Calculated properties

Compound, Symmetry, Case, Functional, Remark, Result, measured
pyrite-type NiS2, Pa-3, -, r2SCAN0, -, C33 182 GPa; C44 70.3 GPa; C66 70.3 GPa, -
Si2ON2, Cmc21, -, SCAN, -, ΔE_f -1.84 eV atom⁻¹, "formation enthalpy -925 kJ/mol (sinoite, 298.15 K)"
B₆P, R3̄m, -, r2SCAN0, -, lattice parameter a 5.960 angstrom; lattice parameter c 11.781 angstrom, "a = 5.992, c = 11.861 Å (rhombohedral, ceramic, hexagonal setting, powder X-ray diffraction)"
GaY, Cmcm, -, "PET-OMATPES (a learned potential that was trained on r2SCAN), at its own relaxed structure and not DFT's", -, ΔE_f -0.78 eV atom⁻¹, "formation enthalpy -140 kJ/mol (powder, high-temperature direct synthesis calorimetry)"
Cl₄Cs₂Cu, Pnma, -, PBE, -, lattice parameter a 10.077 angstrom; unit cell dimension b 7.806 angstrom; lattice parameter c 12.525 angstrom, "a = 9.65, b = 7.48, c = 12.35 Å (orthorhombic, 0.3 K, Pnma setting, quoted from earlier diffraction work, on the paper's own axes)"
monoclinic Cu₂GeS₃, Cc, -, rev-vdW-DF2, -, ΔE_f -0.37 eV atom⁻¹, formation enthalpy -214 kJ/mol (by electromotive force measurements)
C₃Cr₇, Pnma, -, vdW-DF3-opt2, -, lattice parameter a 4.474 angstrom; unit cell dimension b 6.874 angstrom; lattice parameter c 12.001 angstrom, "a = 4.526, b = 7.01, c = 12.142 Å (diffraction, on the paper's own axes)"
CoFe2O4, Imma, -, HSE06+D3, D3 may have made this false, V/N 10.3 Å³ per atom, -
Cu₂NiSn, Fm3̄m, -, r2SCAN+D4, -, V/N 13.3 Å³ per atom, volume 13.26 Å³/atom (diffraction)
orthorhombic GeS2, Fdd2, -, PBEsol, -, lattice parameter a 11.512 angstrom; unit cell dimension b 22.520 angstrom; lattice parameter c 7.301 angstrom, "a = 11.66, b = 22.34, c = 6.86 Å (diffraction, on the paper's own axes)"
B2 CoZr, Pm3̄m, -, rVV10, -, V/N 16.6 Å³ per atom, volume 16.29 Å³/atom (diffraction)
Eu₂O₆S, C2/c, -, r2SCAN+D3, -, ΔE_f -2.62 eV atom⁻¹, -
rutile GeO₂, -, -, revPBE, -, shear modulus of a randomly oriented polycrystal 118 GPa; isotropic Young's modulus 293 GPa; isotropic Poisson ratio ν 0.239; C11 239 GPa; C12 121 GPa; C13 144 GPa, "shear modulus 150.8 GPa (rutile structure, 298 K, isotropic average), Young's modulus 378 GPa (tetragonal), Poisson's ratio 0.26 (tetragonal), C11 337.2 GPa (single crystal, ultrasonics), C12 188.2 GPa (rutile structure, 298 K), C13 187.4 GPa (rutile structure, 298 K)"
Heusler Co₂MnSi, -, structure relaxed at the r²SCAN level, RPA, -, energy of cohesion 4.20 eV atom⁻¹, -
CsCu₂I₃, Cmcm, -, PBEsol, -, ΔE_f -0.61 eV atom⁻¹, -
spinel Sn3N4, Fd-3m, -, r2SCAN, -, bulk modulus B_0 185 GPa, "bulk modulus 149 GPa (γ, spinel, equation of state)"